How well do first-principles methods describe Ca3Pd4Bi8 (Pbam)?

### Volume
| source | value | notes |
|---|---|---|
| r2SCAN+rVV10 | 25.71 Å³/atom | calculated |
| revTPSS | 25.47 Å³/atom | calculated |
| experiment | 25.50 Å³/atom | diffraction |

### Band gap
| source | value | notes |
|---|---|---|
| revTPSS | 0.00 eV | calculated |
| r2SCAN+rVV10 | 0.00 eV | calculated |
| experiment | 0 eV | orthorhombic Ca3Pd4Bi8 type, metallic, no gap |